crystal  symmetry  system  functional  remark  result  measured
B2 CuPd  Pm-3m  -1.5% biaxial strain in the (110) plane  PBEsol  -  computed band-gap energy 0.0 eV  unstrained CuPd (Pm-3m): band gap 0 eV (metallic, no gap)
perovskite TaKO₃  -  -  HSE06@PBE  -  computed lowest direct bandgap 4.525 eV  smallest direct gap 4.35 eV (single crystal, spectroscopic ellipsometry)
ZrS  P4/nmm  -  PBEsol  -  unit-cell parameter a 3.574 Å; c-axis length 5.412 Å; mass per unit volume 5.924 g/cc; mean nearest-neighbour distance 2.592 Å; shortest Zr–X distance (X in the first shell) 2.592 Å; first-shell Zr bond distance (max.) 2.765 Å  a = 3.55, c = 6.31 Å (diffraction)
TiAlC₂  R-3m  -  PET-OMat-S (machine-learned potential)  -  bulk modulus B 209 GPa  -
TiWAl6  P4/mmm  -  EAM (force field)  doubtful: it relaxed to a cell whose proportions differ from the given one's by over 8%  elastic stiffness coefficient c44 32.33 GPa; VRH Poisson's ratio 0.362; speed of sound (longitudinal, polycrystalline) 4.899 km s⁻¹; S-wave velocity of the polycrystalline material 2.280 km s⁻¹; Debye temperature ΘD from the average sound velocity 298.2 K  -
marcasite-type RuP₂  -  -  PBE  -  average volume per atom 15 Å³ per atom  volume 14.42 Å³/atom (diffraction)
geikielite (MgTiO3)  R-3  -  PBEsol  -  elastic stiffness coefficient c33 270.7 GPa; elastic stiffness coefficient c44 82.36 GPa; VRH Poisson's ratio 0.281; speed of sound (longitudinal, polycrystalline) 8.687 km s⁻¹; S-wave velocity of the polycrystalline material 4.795 km s⁻¹; Debye temperature ΘD from the average sound velocity 733.5 K  longitudinal speed of sound 8.38 km/s (ilmenite structure, polycrystal), transverse speed of sound 4.49 km/s (ilmenite structure, polycrystal), Debye temperature 687 K (from elastic constants, from the density and sound velocities measured by Liebermann)
ordered Si₀.₅Sn₀.₅  P6₃mc  +0.75% biaxial strain in the (0001) plane  PBEsol  -  strain energy 1.328 meV/atom; average in-plane stress (tensile positive) 0.995 GPa  -